First-principles data

formula; symmetry; theory; result; measured
TaRuO₅; P-1; r²SCAN+rVV10; volume 11.3 Å³ per atom; -
Hf₂Ca₃Ge; Pc; r²SCAN; E_f -0.29 eV atom⁻¹; -
LiZn4AlSe6; P3; HSE; "calculated min. direct gap 2.95 eV; calculated band gap including spin-orbit coupling 2.81 eV"; -
β-CrO₂H; Pmn2₁; r²SCAN+U; volume 7.8 Å³ per atom; volume 7.82 Å³/atom (diffraction)
Hf2N; Pnnm; r²SCAN; "ρ 13.40 g/cm3; energy of cohesion 7.19 eV atom⁻¹; total DOS at the Fermi energy 0.375 per eV per atom"; -
CuNa₂P; Cmcm; r²SCAN+rVV10; "shear modulus of elasticity 24 GPa; elastic modulus 61 GPa"; -
(210)-oriented Al₄Fe₅ surface; I4/mmm; r²SCAN; surface formation energy 1.97 J/m2; -
Zn₃Ba₃N₄; C2/m; r²SCAN; "ρ 4.64 g/cm3; energy above the convex hull of competing phases 169 meV/atom; energy of cohesion 3.34 eV atom⁻¹"; -
Cu₂Li₂O₃; Pnnm; r²SCAN; "ρ 4.65 g/cm3; energy above the convex hull of competing phases 52 meV/atom; energy of cohesion 4.06 eV atom⁻¹"; -
Hf₂NiO₆; P-1; r²SCAN+U; E_f -2.81 eV atom⁻¹; -
TiCu5; F-43m; r²SCAN; "ρ 8.10 g/cm3; energy above the convex hull of competing phases 61 meV/atom; energy of cohesion 4.04 eV atom⁻¹; total DOS at the Fermi energy 0.84 per eV per atom"; -
PbBa₃Te₄; Pm-3m; r²SCAN+rVV10; magnetic moment 0.00 Bohr magnetons per atom; -
MnAg₄O₃S; Pm; r²SCAN+rVV10; "largest atomic magnetic moment 2.42 μ_B; volume magnetization μ0M 0.00 T; energy gain of the FM state over the most stable alternative spin configuration -105 meV per magnetic atom"; -
CoNi6Ga; P4/mmm; r²SCAN; "largest atomic magnetic moment 2.09 μ_B; volume magnetization μ0M 0.71 T; magnitude of the spin polarization at the Fermi level 62 %; energy gain of the FM state over the most stable alternative spin configuration 9 meV per magnetic atom"; -
SnZnAg₂S₃; Pm; r²SCAN+rVV10; E_f -0.46 eV atom⁻¹; -
Ca2Sb2O7; P21; r²SCAN; E_f -2.25 eV atom⁻¹; -